{"formula": "neodymium nickel oxide (Nd4Ni3O8)", "sg": "I4/mmm", "xc": "r2SCAN+U and PBEsol+U", "electronic contribution to the dielectric constant": 7.18, "ionic permittivity": 18.5, "n": 2.68, "refractive index anisotropy (Δn)": 0.559, "electronic zero-frequency reflectivity R(0)": 0.208, "optical polarizability [Å³ per formula unit]": 31.9}
{"formula": "copper titanium oxide (Cu3TiO4)", "sg": "P2_1/c", "xc": "r2SCAN+U and HSE06", "electronic contribution to the dielectric constant": 5.98, "ionic permittivity": 21.4, "n": 2.45, "refractive index anisotropy (Δn)": 0.272, "electronic zero-frequency reflectivity R(0)": 0.176, "optical polarizability [Å³ per formula unit]": 13.6}
{"formula": "CrVAsO6", "sg": "P4_2nm", "xc": "DFT-HSE06", "electronic contribution to the dielectric constant": 5.60, "n": 2.37, "refractive index anisotropy (Δn)": 0.153, "electronic zero-frequency reflectivity R(0)": 0.165, "optical polarizability [Å³ per formula unit]": 12.4}
{"formula": "β-CsSnI3", "xc": "r2SCAN and r2SCAN+rVV10", "electronic contribution to the dielectric constant": 7.42, "n": 2.72, "refractive index anisotropy (Δn)": 0.306, "electronic zero-frequency reflectivity R(0)": 0.214, "optical polarizability [Å³ per formula unit]": 37.3, "maximum polar LO phonon wavenumber [cm⁻¹]": 134}
{"formula": "sodium manganese chloride (Na2MnCl4)", "sg": "Pbam", "xc": "DFT-HSE06", "electronic contribution to the dielectric constant": 2.72, "n": 1.65, "refractive index anisotropy (Δn)": 0.041, "electronic zero-frequency reflectivity R(0)": 0.060, "optical polarizability [Å³ per formula unit]": 13.8}
{"formula": "K2PdAs2", "sg": "Cmcm", "xc": "DFT-HSE06", "electronic contribution to the dielectric constant": 7.13, "n": 2.67, "refractive index anisotropy (Δn)": 0.581, "electronic zero-frequency reflectivity R(0)": 0.207, "optical polarizability [Å³ per formula unit]": 22.0}
{"formula": "Ca2ZrTiGe2O10", "sg": "P-1", "xc": "DFT-r2SCAN", "electronic contribution to the dielectric constant": 3.94, "ionic permittivity": 17.1, "n": 1.99, "refractive index anisotropy (Δn)": 0.140, "electronic zero-frequency reflectivity R(0)": 0.109, "optical polarizability [Å³ per formula unit]": 23.9}
{"formula": "Y2CuFeO6", "sg": "P21/c", "xc": "r2SCAN+U and HSE06", "electronic contribution to the dielectric constant": 7.55, "ionic permittivity": 14.6, "n": 2.75, "refractive index anisotropy (Δn)": 0.176, "electronic zero-frequency reflectivity R(0)": 0.218, "optical polarizability [Å³ per formula unit]": 18.0}
{"formula": "BaCO3", "sg": "R3m", "xc": "DFT-HSE06", "electronic contribution to the dielectric constant": 2.70, "n": 1.64, "refractive index anisotropy (Δn)": 0.178, "electronic zero-frequency reflectivity R(0)": 0.059, "optical polarizability [Å³ per formula unit]": 6.46, "experiment": "BaCO3 (aragonite type, Pnma): refractive index = 1.62 (average over the principal directions); BaCO3 (witherite, Pnma): size of the birefringence = 0.148 (single crystal, at 589 nm)"}
{"formula": "orthorhombic Bi2SiO5", "sg": "Cmc2_1", "xc": "DFT-HSE06", "electronic contribution to the dielectric constant": 4.37, "n": 2.09, "refractive index anisotropy (Δn)": 0.134, "electronic zero-frequency reflectivity R(0)": 0.125, "optical polarizability [Å³ per formula unit]": 14.1}
{"formula": "C2H2CaO4", "sg": "P4_32_12", "xc": "r2SCAN and r2SCAN+rVV10", "electronic contribution to the dielectric constant": 2.43, "n": 1.56, "refractive index anisotropy (Δn)": 0.025, "electronic zero-frequency reflectivity R(0)": 0.047, "optical polarizability [Å³ per formula unit]": 7.90, "maximum polar LO phonon wavenumber [cm⁻¹]": 2996}
{"formula": "double perovskite Sm2MgIrO6", "xc": "DFT-HSE06", "electronic contribution to the dielectric constant": 4.74, "n": 2.18, "refractive index anisotropy (Δn)": 0.063, "electronic zero-frequency reflectivity R(0)": 0.137, "optical polarizability [Å³ per formula unit]": 15.7}
{"formula": "Sr2YSbO6", "sg": "Fm-3m", "xc": "DFT-r2SCAN", "remark": "has imaginary modes", "electronic contribution to the dielectric constant": 3.67, "n": 1.92, "refractive index anisotropy (Δn)": 0.000, "electronic zero-frequency reflectivity R(0)": 0.099, "optical polarizability [Å³ per formula unit]": 16.1, "maximum polar LO phonon wavenumber [cm⁻¹]": 784}
{"formula": "zinc titanium oxide (Zn2Ti3O8)", "sg": "P6_3mc", "xc": "DFT-r2SCAN", "remark": "has imaginary modes", "electronic contribution to the dielectric constant": 5.25, "n": 2.29, "refractive index anisotropy (Δn)": 0.384, "electronic zero-frequency reflectivity R(0)": 0.154, "optical polarizability [Å³ per formula unit]": 19.8, "maximum polar LO phonon wavenumber [cm⁻¹]": 737}
{"formula": "CsH3PO3F", "sg": "P2_1/c", "xc": "DFT-HSE06", "electronic contribution to the dielectric constant": 2.29, "n": 1.51, "refractive index anisotropy (Δn)": 0.042, "electronic zero-frequency reflectivity R(0)": 0.042, "optical polarizability [Å³ per formula unit]": 8.60}
{"formula": "spinel HgCr2S4", "xc": "DFT-HSE06", "electronic contribution to the dielectric constant": 8.37, "n": 2.89, "refractive index anisotropy (Δn)": 0.000, "electronic zero-frequency reflectivity R(0)": 0.236, "optical polarizability [Å³ per formula unit]": 23.1, "experiment": "electronic permittivity = 7.4 (far-infrared spectra)"}
{"formula": "SrAl2O4", "sg": "P63", "xc": "DFT-HSE06", "electronic contribution to the dielectric constant": 2.68, "n": 1.64, "refractive index anisotropy (Δn)": 0.010, "electronic zero-frequency reflectivity R(0)": 0.058, "optical polarizability [Å³ per formula unit]": 8.23, "experiment": "SrAl2O4 (P21): refractive index = 1.649 (at 589 nm, least principal value)"}
{"formula": "kolbeckite (ScPO4·2H2O)", "xc": "DFT-HSE06", "electronic contribution to the dielectric constant": 2.51, "n": 1.58, "refractive index anisotropy (Δn)": 0.036, "electronic zero-frequency reflectivity R(0)": 0.051, "optical polarizability [Å³ per formula unit]": 9.93, "experiment": "refractive index = 1.59 (kolbeckite, at 589 nm)"}
{"formula": "zinc vanadium oxide (ZnV2O4)", "sg": "Cm", "xc": "r2SCAN+U and HSE06", "remark": "has imaginary modes", "electronic contribution to the dielectric constant": 4.67, "n": 2.16, "refractive index anisotropy (Δn)": 0.094, "electronic zero-frequency reflectivity R(0)": 0.135, "optical polarizability [Å³ per formula unit]": 9.84, "maximum polar LO phonon wavenumber [cm⁻¹]": 731}
{"formula": "cotunnite-type SrH2", "sg": "Pnma", "xc": "DFT-HSE06", "electronic contribution to the dielectric constant": 3.77, "n": 1.94, "refractive index anisotropy (Δn)": 0.034, "electronic zero-frequency reflectivity R(0)": 0.102, "optical polarizability [Å³ per formula unit]": 5.10}
{"formula": "lithium silver ruthenium oxide (LiAg3Ru2O6)", "sg": "C2/m", "xc": "PBEsol+U", "electronic contribution to the dielectric constant": 10.1, "ionic permittivity": 3.75, "n": 3.18, "refractive index anisotropy (Δn)": 0.095, "electronic zero-frequency reflectivity R(0)": 0.272, "optical polarizability [Å³ per formula unit]": 26.2}
{"formula": "Ba2VO3(PO4)", "sg": "Cm", "xc": "DFT-r2SCAN", "remark": "has imaginary modes", "electronic contribution to the dielectric constant": 2.99, "n": 1.73, "refractive index anisotropy (Δn)": 0.033, "electronic zero-frequency reflectivity R(0)": 0.071, "optical polarizability [Å³ per formula unit]": 18.3, "maximum polar LO phonon wavenumber [cm⁻¹]": 1122}
{"formula": "zinc tin oxide (ZnSnO3)", "sg": "Pnma", "xc": "DFT-r2SCAN", "remark": "has imaginary modes", "electronic contribution to the dielectric constant": 4.47, "n": 2.12, "refractive index anisotropy (Δn)": 0.021, "electronic zero-frequency reflectivity R(0)": 0.128, "optical polarizability [Å³ per formula unit]": 7.04, "maximum polar LO phonon wavenumber [cm⁻¹]": 736}
{"formula": "sodium magnesium aluminum fluoride (Na2MgAlF7)", "sg": "Imma", "xc": "DFT-HSE06", "electronic contribution to the dielectric constant": 1.82, "n": 1.35, "refractive index anisotropy (Δn)": 0.003, "electronic zero-frequency reflectivity R(0)": 0.022, "optical polarizability [Å³ per formula unit]": 6.58, "experiment": "refractive index = 1.35 (at 589 nm, greatest principal value)"}
{"formula": "SbF5", "sg": "C2/c", "xc": "r2SCAN and r2SCAN+rVV10", "electronic contribution to the dielectric constant": 2.18, "ionic permittivity": 3.29, "n": 1.48, "refractive index anisotropy (Δn)": 0.039, "electronic zero-frequency reflectivity R(0)": 0.037, "optical polarizability [Å³ per formula unit]": 5.41}
{"formula": "zinc oxide (ZnO2)", "sg": "Pa-3", "xc": "DFT-r2SCAN", "electronic contribution to the dielectric constant": 3.79, "ionic permittivity": 6.10, "n": 1.95, "refractive index anisotropy (Δn)": 0.000, "electronic zero-frequency reflectivity R(0)": 0.103, "optical polarizability [Å³ per formula unit]": 3.33}
{"formula": "rhombohedral perovskite CsGeI3", "xc": "r2SCAN and r2SCAN+rVV10", "electronic contribution to the dielectric constant": 6.81, "ionic permittivity": 10.2, "n": 2.61, "refractive index anisotropy (Δn)": 0.021, "electronic zero-frequency reflectivity R(0)": 0.199, "optical polarizability [Å³ per formula unit]": 33.1}
{"formula": "sodium chromium tungsten oxide (NaCrW2O8)", "sg": "P2/c", "xc": "DFT-HSE06", "electronic contribution to the dielectric constant": 4.16, "n": 2.04, "refractive index anisotropy (Δn)": 0.281, "electronic zero-frequency reflectivity R(0)": 0.117, "optical polarizability [Å³ per formula unit]": 17.0}
{"formula": "bixbyite-type Tm2S3", "xc": "DFT-r2SCAN", "electronic contribution to the dielectric constant": 5.46, "ionic permittivity": 6.79, "n": 2.34, "refractive index anisotropy (Δn)": 0.000, "electronic zero-frequency reflectivity R(0)": 0.160, "optical polarizability [Å³ per formula unit]": 17.4}
{"formula": "(H3O)Al(H5O2)F5·2H2O", "sg": "Pc", "xc": "r2SCAN and r2SCAN+rVV10", "electronic contribution to the dielectric constant": 2.02, "ionic permittivity": 6.37, "n": 1.42, "refractive index anisotropy (Δn)": 0.042, "electronic zero-frequency reflectivity R(0)": 0.030, "optical polarizability [Å³ per formula unit]": 11.0}
{"formula": "nickel chromium oxide (Ni3Cr2O8)", "sg": "C222_1", "xc": "DFT-HSE06", "electronic contribution to the dielectric constant": 5.60, "n": 2.37, "refractive index anisotropy (Δn)": 0.070, "electronic zero-frequency reflectivity R(0)": 0.165, "optical polarizability [Å³ per formula unit]": 19.7}
{"formula": "Li2PtH6", "sg": "Fm-3m", "xc": "DFT-r2SCAN", "electronic contribution to the dielectric constant": 3.85, "ionic permittivity": 8.49, "n": 1.96, "refractive index anisotropy (Δn)": 0.000, "electronic zero-frequency reflectivity R(0)": 0.105, "optical polarizability [Å³ per formula unit]": 8.71}